Computed values

Calculations on tetragonal Mo2Rh2Cu in I4mm with DFT-PBE yield a volumetric mass density of 10.71 g/cm3, a mean NN distance of 2.688 angstrom, an a of 2.759 angstrom, a c-axis lattice parameter of 18.79 angstrom and an average distance from the Rh site to its 12 nearest neighbors of 2.728 angstrom. With DFT-PBEsol, we obtain for monoclinic Pt4B3 in C2/c a volumetric mass density of 16.49 g/cm3, a mean NN distance of 2.151 angstrom, an a of 6.881 angstrom, a cell parameter along the b axis of 5.343 angstrom, a c-axis lattice parameter of 9.030 angstrom and a conventional unit-cell parameter β of 99.56 °. Calculations on monoclinic Cd2Sn3O8 in C2/m with DFT-PBEsol yield a volumetric mass density of 6.609 g/cm3, a mean NN distance of 2.089 angstrom, an a of 10.84 angstrom, a cell parameter along the b axis of 6.320 angstrom, a c-axis lattice parameter of 5.415 angstrom and a conventional unit-cell parameter β of 106.1 °. With DFT-PBE, we obtain for stannite CuZn2GaSe4 in I-42m a volumetric mass density of 5.198 g/cm3, a mean NN distance of 2.454 angstrom, an a of 5.712 angstrom, a c-axis lattice parameter of 11.36 angstrom and an average distance from the Zn site to its 4 nearest neighbors of 2.485 angstrom. Calculations on Pd4SiGe3 in Pm with DFT-PBE yield a volumetric mass density of 8.597 g/cm3, a mean NN distance of 2.502 angstrom, an a of 5.784 angstrom, a cell parameter along the b axis of 3.555 angstrom, a c-axis lattice parameter of 6.310 angstrom and a conventional unit-cell parameter β of 90.04 °. As measured, GaFeO3 (Pna21) has a density of 5330 kg/m³. With DFT-PBEsol, we obtain for cubic GaFeO3 in Pm-3m a volumetric mass density of 5.801 g/cm3, a mean NN distance of 1.990 angstrom, an a of 3.676 angstrom and an average distance from the Ga site to its 12 nearest neighbors of 2.600 angstrom. With rev-vdW-DF2, we obtain for tetragonal CdSiF6 in P4/mmm a volumetric mass density of 3.036 g/cm3, a mean NN distance of 1.849 angstrom, an a of 4.012 angstrom and an average distance from the Cd site to its 4 nearest neighbors of 2.006 angstrom. As measured, SnO2 (cassiterite, P42/mnm) has a density of 6.992 g/cm³ (299 K, X-ray diffraction). Calculations on trigonal SnO2 in P3221 with DFT-PBE yield a volumetric mass density of 4.550 g/cm3, a mean NN distance of 1.971 angstrom, an a of 5.464 angstrom, a c-axis lattice parameter of 6.382 angstrom and a minimum distance from Sn to any other atom of 1.971 angstrom. Calculations on orthorhombic HfNb2O6 in C222 with DFT-PBE yield a volumetric mass density of 3.569 g/cm3, a mean NN distance of 1.914 angstrom, an a of 5.764 angstrom, a cell parameter along the b axis of 10.66 angstrom, a c-axis lattice parameter of 6.972 angstrom and an average distance from the Nb site to its 4 nearest neighbors of 1.908 angstrom. As measured, Mo (Im-3m) has a density of 10.24 g/cm³ (bcc, 293 K) and a = 3.147 Å (body-centred cubic). Calculations on cubic Mo in Im-3m with DFT-PBEsol yield a volumetric mass density of 10.38 g/cm3, a mean NN distance of 2.712 angstrom, an a of 3.131 angstrom and an average distance from the Mo site to its 8 nearest neighbors of 2.712 angstrom. With DFT-PBE, we obtain for tetragonal ZrCo2H4 in I41/a a volumetric mass density of 6.662 g/cm3, a mean NN distance of 1.708 angstrom, an a of 5.227 angstrom, a c-axis lattice parameter of 7.778 angstrom and an average distance from the Co site to its 4 nearest neighbors of 1.672 angstrom. Calculations on HfZr2NbO8 in Pmm2 with DFT-PBEsol yield a volumetric mass density of 7.446 g/cm3, a mean NN distance of 2.062 angstrom, an a of 3.564 angstrom, a cell parameter along the b axis of 3.564 angstrom, a c-axis lattice parameter of 10.21 angstrom and an average distance from the Nb site to its 4 nearest neighbors of 2.042 angstrom. Calculations on rhombohedral Hf6TaC7 in R-3m with DFT-PBE yield a volumetric mass density of 12.85 g/cm3, a mean NN distance of 2.297 angstrom, an a of 3.266 angstrom, a c-axis lattice parameter of 56.05 angstrom and an average distance from the Ta site to its 6 nearest neighbors of 2.266 angstrom. With PBE+D3(BJ), we obtain for hexagonal Mo3TaS8 in P-6m2 a volumetric mass density of 5.694 g/cm3, a mean NN distance of 2.417 angstrom, an a of 3.189 angstrom, a c-axis lattice parameter of 24.02 angstrom and an average distance from the Ta site to its 6 nearest neighbors of 2.444 angstrom. Calculations on WNbSe4 in P-6m2 with PBE+D3(BJ) yield a volumetric mass density of 8.011 g/cm3, a mean NN distance of 2.564 angstrom, an a of 3.348 angstrom, a c-axis lattice parameter of 12.65 angstrom and an average distance from the Nb site to its 6 nearest neighbors of 2.580 angstrom. Calculations on tetragonal AgHgO in P4/mmm with DFT-PBE yield a volumetric mass density of 9.533 g/cm3, a mean NN distance of 2.290 angstrom, an a of 3.622 angstrom, a c-axis lattice parameter of 4.308 angstrom and an average distance from the Hg site to its 4 nearest neighbors of 2.561 angstrom.